Computed values

[PBE+U] Rb3CrGe2O7 (P63/mmc): a-axis lattice constant = 5.817 angstrom, unit-cell edge length c = 14.20 angstrom
[DFT-PBE] chalcopyrite InCuS₂, -1% biaxial strain parallel to (001): a-axis lattice constant = 5.524 angstrom, unit-cell edge length c = 11.38 angstrom, ρ_calc = 4.637 g/cm³, mean nearest-neighbor separation = 2.375 angstrom, shortest bond length from Cu to its first coordination sphere = 2.329 angstrom, maximum distance from Cu to its first-shell neighbors = 2.329 angstrom; vs expt.: unstrained InCuS2 (chalcopyrite, I-42d): a = 5.528, c = 11.08 Å (298 K), density = 4.75 g/cm³
[DFT-PBEsol] CdCl₂, nanosheet: a-axis lattice constant = 3.817 angstrom, mean nearest-neighbor separation = 2.627 angstrom, thickness t measured between outermost atomic centres = 2.859 angstrom, shortest bond length from Cl to its first coordination sphere = 2.627 angstrom, maximum distance from Cl to its first-shell neighbors = 2.627 angstrom
[DFT-PBE] YLa₅O₉ (P3m1), -2.4% biaxial strain parallel to (0001): a-axis lattice constant = 3.805 angstrom, unit-cell edge length c = 18.92 angstrom, ρ_calc = 6.493 g/cm³, mean nearest-neighbor separation = 2.375 angstrom, shortest bond length from La to its first coordination sphere = 2.300 angstrom, maximum distance from La to its first-shell neighbors = 2.679 angstrom
[DFT-PBEsol] MoNbS₄, nanosheet, uniaxial strain of +2% in the sheet plane, transverse to the shortest primitive vector: a-axis lattice constant = 3.218 angstrom, b = 5.721 angstrom, mean nearest-neighbor separation = 2.414 angstrom, thickness t measured between outermost atomic centres = 3.099 angstrom, shortest bond length from Mo to its first coordination sphere = 2.406 angstrom, maximum distance from Mo to its first-shell neighbors = 2.415 angstrom
[DFT-PBE] Hf2Au (I4/mmm), +3% biaxial strain in the (001) plane: a-axis lattice constant = 3.344 angstrom, unit-cell edge length c = 11.24 angstrom, ρ_calc = 14.64 g/cm³, mean nearest-neighbor separation = 2.984 angstrom, shortest bond length from Au to its first coordination sphere = 2.984 angstrom, maximum distance from Au to its first-shell neighbors = 3.344 angstrom; vs expt.: unstrained Hf2Au (I4/mmm): a = 3.231, c = 11.606 Å (X-ray powder diffraction)
[DFT-PBEsol] CuLiO₂ (C2/m), at 5 GPa: a-axis lattice constant = 5.545 angstrom, b = 2.692 angstrom, unit-cell edge length c = 5.450 angstrom, ρ_calc = 4.850 g/cm³, mean nearest-neighbor separation = 1.881 angstrom, shortest bond length from Li to its first coordination sphere = 2.043 angstrom
[DFT-PBE] Al₂InN₃ (Cm), +2.4% biaxial strain parallel to (010): a-axis lattice constant = 12.35 angstrom, b = 3.209 angstrom, unit-cell edge length c = 7.930 angstrom, ρ_calc = 4.602 g/cm³, mean nearest-neighbor separation = 1.964 angstrom, shortest bond length from N to its first coordination sphere = 1.885 angstrom